At the DSH level, Zn3CdSe3Te in No. 160 shows a computed energy gap of 1.99 eV.

According to r2SCANh, BeCsBrCl2 in No. 9 (uniaxially strained by +1.2% along [100]) has a computed energy gap of 6.45 eV.

When InSe (rhombohedral, R3m) at ambient pressure is measured, the band gap is 1.32 eV (indirect). At the evGW0@r2SCAN level, gamma-InSe in No. 160 (pressurized to 3 GPa) shows a computed energy gap of 1.43 eV.

At the HISS level, Ta2Hf5 intermetallic in No. 139 shows a computed energy gap of 0.00 eV.

Measurements on SnS2 (P63mc) find a band gap of 2.22 eV (4-layer polytype, optical absorption). According to r2SCAN+rVV10, 4H-SnS2 has a computed energy gap of 1.56 eV.

At the HSE06 level, Mo3In intermetallic in No. 65 shows a computed energy gap of 0.00 eV.

At the HSE06 level, Sr2Ag intermetallic in No. 58 (pressurized to 2 GPa) shows a computed energy gap of 0.00 eV.

According to HSE06, MgCaSrAsSb in No. 36 has a computed energy gap of 1.61 eV.

According to PBEsol, the sodium lithium thallium iodide Na2LiTlI4 in No. 65 has a computed energy gap of 2.64 eV.

At the mBJ level, SnCdAgCuS4 in No. 82 shows a computed energy gap of 0.70 eV.

Experimentally, SnGe7 (alloy, Fd-3m) has a band gap of 0.44 eV (film, 295 K, micro-photoluminescence peak of the direct band-edge emission). According to HSE06, the tin germanide SnGe7 in No. 121 (remark: doubtful) has a computed energy gap of 0.33 eV.

According to r2SCAN+SOC, ScSnTe in P4/nmm has a computed energy gap of 0.00 eV.

According to r2SCAN, LiCdBi intermetallic in No. 216 has a computed energy gap of 0.00 eV.

According to HSE06, CaPb2Te3 in Immm has a computed energy gap of 1.62 eV.

According to optB88-vdW, BiSbIn2O6 in No. 31 has a computed energy gap of 1.91 eV.

According to r2SCAN+SOC, Zr3Ga intermetallic in No. 59 (same cell size and shape as Ti3Ga) has a computed energy gap of 0.00 eV.

According to HSE06, MnPb4 intermetallic in No. 229 has a computed energy gap of 0.00 eV.

In the lab, HfSe2 (P-3m1) shows a band gap of 1.13 eV. According to HSE06, the hafnium selenide HfSe2 in No. 166 has a computed energy gap of 1.03 eV.

According to r2SCAN+SOC, TaGa2Al3 in P-4m2 (on the lattice of HfGa2Al3) has a computed energy gap of 0.00 eV.

According to evGW0@r2SCAN, Al4C2SSe in No. 82 has a computed energy gap of 2.57 eV.

At the LDA level, the scandium indium aluminum nitride Sc2InAlN4 in No. 156 shows a computed energy gap of 1.74 eV.

According to PBEsol, calcite LuBO3 in R-3c has a computed energy gap of 4.96 eV.

Experimentally, unstrained Ti2AlC (MAX phase) has a band gap of 0 eV (metallic, no gap). According to PBEsol, the titanium aluminum carbide Ti2AlC in No. 166 (-1% biaxial strain parallel to (11-20)) has a computed energy gap of 0.00 eV.

According to HISS, the nickel aluminum germanide Ni2AlGe in No. 123 has a computed energy gap of 0.00 eV.

At the HSE06 level, BaCu2Sn intermetallic in No. 166 shows a computed energy gap of 0.00 eV.

At the HSE06 level, Rh4CuAl5 in P-6m2 (on the lattice of Ag4CuAl5) shows a computed energy gap of 0.00 eV.

At the B1WC level, Hg3SSeTe in No. 156 (same cell size and shape as Cd3SSeTe) shows a computed energy gap of 0.00 eV.

According to HSE06, Ag5Ba2AsSe5S in No. 8 has a computed energy gap of 1.02 eV.

At the HSE06 level, HfGa7 intermetallic in No. 225 shows a computed energy gap of 0.00 eV.

According to GW (G₀W₀@HSE06), CdAgLiSiSe3Te in No. 1 has a computed energy gap of 2.23 eV.

According to HSE06, W3Hf2CN4 in No. 156 has a computed energy gap of 0.00 eV.

As measured, Ag2ZnGeS4 (I-42m) has a band gap of 2.5 eV (tetragonal). According to r2SCAN, Ag2ZnGeS4 in I-42m has a computed energy gap of 1.01 eV.